{"formula": "Sr2FeTaO6", "sg": "P21/c", "xc": "r2SCAN", "largest atomic moment [μB]": 3.94, "magnetisation [T]": 0.00, "lead of parallel spins over the best other order [meV per magnetic atom]": -31}
{"formula": "Ba2Ni2Cu", "sg": "R-3m, no. 166", "case": "(0001) surface", "xc": "r2SCAN+rVV10", "surface energy [J/m2]": 0.32}
{"formula": "tetragonal ferrous chromite", "xc": "r2SCAN+U", "volume [Å³/atom]": 10.6, "experimental value": "FeCr2O4 (Fd-3m): volume 10.50 Å³/atom (diffraction)"}
{"formula": "alpha-silver gallate", "sg": "R-3m, no. 166", "xc": "HSE06", "volume [Å³/atom]": 12.0, "experimental value": "AgGaO2 (Pna21): volume 13.59 Å³/atom (293 K, diffraction)"}